Simulation summary

formula	space group	case	method	remark	result	observed
ordered In0.5Ga0.5N	Pmc21	+1.5% uniaxial strain along [010], other dimensions held	PBE+D4	-	calculated band gap 0.4 eV	In0.5Ga0.5N (alloy, wurtzite, P63mc): band gap = 1.75 eV (film, 295 K, optical absorption)
8H-zinc sulfide	P63mc	started as P63mc (form 1)	HSE06@PBE	-	calculated smallest direct gap 3.175 eV	band gap = 3.83 eV (8H)
ordered Cd0.5Hg0.5Se	P3m1	-	optB88-vdW	without LO-TO splitting	top optical phonon 172 cm⁻¹	-
CoAu2Ag	C2/m	-0.8% uniaxial strain along [100]	PET-OMat-S (machine-learned potential)	-	volume 16 Å³ per atom	-
ordered Mg0.4Cd0.6S0.2Te0.8	Cm	-1.6% uniaxial strain along [010]	DFT (PBE)	-	lattice constant a 15.08 Å; lattice constant b 4.466 Å; lattice constant c 11.17 Å; density 4.700 g/cm³; mean distance to the nearest neighbour 2.713 Å; shortest distance from Cd to its first shell of neighbours 2.602 Å	-
SrFCl	F-43m	-	hybrid DFT (HSE06)	-	calculated smallest direct gap 7.986 eV	-
ordered GaSe0.5S0.5	R3m	-	r²SCAN+D3(BJ)	-	volume 23 Å³ per atom	-
LiAgClBr	P4/mmm	-1.2% biaxial strain in the (100) plane	PBE+D3	without LO-TO splitting	top optical phonon 167 cm⁻¹	-